The Ge_Se defect (6-fold site) in rhombohedral Sb2Se2Te (R3m) (1 in every 14 substituted) was studied in r²SCAN+D3(BJ), where its computed largest energy gap near the Fermi level equals 0.502 eV and its computed HOMO-LUMO energy gap ΔE_HL equals 0.000 eV. The V_O[0] defect (site 1 of 3) in rhombohedral InScO3 (R3m) (35 atoms/cell) was studied in PBEsol, where its computed largest energy gap near the Fermi level equals 1.583 eV and its computed HOMO-LUMO energy gap ΔE_HL equals 0.763 eV. The S_Mo[0] defect in trigonal TiMoSTe3 (P3m1) (54 atoms/cell) was studied in HSE06 (remark: doubtful), where its computed largest energy gap near the Fermi level equals 0.265 eV, its computed HOMO-LUMO energy gap ΔE_HL equals 0.265 eV and its total magnetic moment per cell equals 0.000 μ_B. Within vdW-DF3-opt1, the S_Se defect (next to 3 Sb) in trigonal Sn2Sb2Se5 (P-3m1) (dopant: S, 20%) is found to have a computed largest energy gap near the Fermi level of 0.260 eV and a computed HOMO-LUMO energy gap ΔE_HL of 0.260 eV. A neutral Se vacancy (site 5 of 8) in Cd4HgZn3Se8 (Cm) (32-atom cell) was studied in N12-SX, where its computed largest energy gap near the Fermi level equals 1.576 eV and its computed HOMO-LUMO energy gap ΔE_HL equals 1.576 eV. Sn substituting for Sb (site 3 of 3) in Al8P2As3Sb3 (Cm) (1 in 6) was studied in HSE06, where its computed largest energy gap near the Fermi level equals 0.596 eV and its computed HOMO-LUMO energy gap ΔE_HL equals 0.000 eV. Experiment gives SrS (Fm-3m) a band gap of 4.1 eV. B1 strontium monosulfide was studied in GW (G0W0 from r²SCAN), where its computed largest energy gap near the Fermi level equals 3.989 eV and its computed HOMO-LUMO energy gap ΔE_HL equals 3.989 eV. Within r²SCAN+rVV10, Ge substituting for Al (site 2 of 2) in Ga2Al2BAs5 (R3m) (1 in 8) is found to have a computed largest energy gap near the Fermi level of 0.471 eV and a computed HOMO-LUMO energy gap ΔE_HL of 0.000 eV. Measurements on MgGeO3 (Pbca) find an optical gap of 5.68 eV (polycrystal, 295 K, diffuse reflectance). clinoenstatite-type magnesium metagermanate was studied in HSE03, where its computed largest energy gap near the Fermi level equals 4.264 eV and its computed HOMO-LUMO energy gap ΔE_HL equals 4.264 eV. The Sc_Sr defect (site 1 of 2) in pseudowollastonite-type strontium metasilicate (1 in every 6 substituted) was studied in r²SCANh, where its computed largest energy gap near the Fermi level equals 5.266 eV, its computed HOMO-LUMO energy gap ΔE_HL equals 0.881 eV, its total magnetic moment per cell equals 1 μ_B and its largest local spin magnetic moment μ_spin equals 0.620 μ_B. In experiments on undoped SnS1.6Se0.4 (alloy, P-3m1), the optical gap is 1.9 eV (300 K, piezoreflectance). Within HSE06+D3(BJ), the Cl_S defect (site 3 of 4) in trigonal ordered SnS1.6Se0.4 (P-3m1) (1 in every 24 substituted) (remark: doubtful) is found to have a computed largest energy gap near the Fermi level of 1.268 eV, a total magnetic moment per cell of 0.500 μ_B and a largest local spin magnetic moment μ_spin of 0.056 μ_B. Within PBEsol, orthorhombic ordered AlAs0.5Sb0.5 (Pmm2) is found to have a computed largest energy gap near the Fermi level of 0.525 eV and a computed HOMO-LUMO energy gap ΔE_HL of 0.525 eV.